| Crystal | Space group | Case | Theory | Remark | Result | lab value |
|---|---|---|---|---|---|---|
| Ga$_2$MgTe$_4$ | Ama2, orthorhombic | - | r2SCAN meta-GGA | - | bulk modulus 29 GPa | - |
| FeHgC$_4$N$_4$S$_4$ | I-4, tetragonal | - | PBEsol+DMFT | - | largest lasting moment of a d shell in the paramagnet 3.717 μB; largest instantaneous moment of a d shell 3.767 μB | - |
| InLu$_3$C | Pm-3m, cubic | - | DFT-LDA | - | density of states within about 0.2 eV of the Fermi level 0.149 states/eV per atom | - |
| Pt$_2$BaP | I4$_1$/amd, tetragonal | - | PET-OMat-S (machine-learned potential) | - | bulk modulus 81 GPa | - |
| NbZnAgO$_4$ | I-4, tetragonal | at the lattice parameters of AgZnVO$_4$ | r2SCAN50 | - | calculated band gap 6.9 eV | - |
| ZrTiSe4 | P2/m | - | OFR2 | doubtful: it includes the strain energy of another functional's geometry | formation energy -1.3 eV per atom | - |
| SnTe$_3$ | P4/nmm, tetragonal | relaxed from P4/nmm | BEEF-vdW | - | density of states within about 0.2 eV of the Fermi level 0.491 states/eV per atom | - |
| CoFe$_2$Ge | P4/mmm, tetragonal | - | MACE-MPA-0 (machine-learned potential) | - | elastic constant C44 112.4 GPa; Poisson's ratio (Hill average) 0.377 | - |
| Ga$_2$AuPSe$_2$ | I-4m2, tetragonal | - | r2SCAN meta-GGA | - | formation energy -0.4 eV per atom | - |
| AlFe$_3$N$_4$ | R3m, rhombohedral | ε$_{biax}$ = +2.4% in the (0001) plane | DFT-LDA | - | density of states within about 0.2 eV of the Fermi level 0.658 states/eV per atom; largest spin moment on one atom 0.003 μB | - |
| UAsS | I4/mmm, tetragonal | - | HISS | - | largest spin moment on one atom 2.405 μB | UAsS (P4/nmm): ordered moment = 1.24 μB (for U, 4 K, neutron powder diffraction) |
| Ni$_9$Y$_2$Mg | R3m, rhombohedral | ε$_{biax}$ = +0.75% in the (10-10) plane | r2SCAN meta-GGA | - | density of states within about 0.4 eV of the Fermi level 0.829 states/eV per atom; spin polarisation near the Fermi level -40.84 %; largest spin moment on one atom 0.413 μB | - |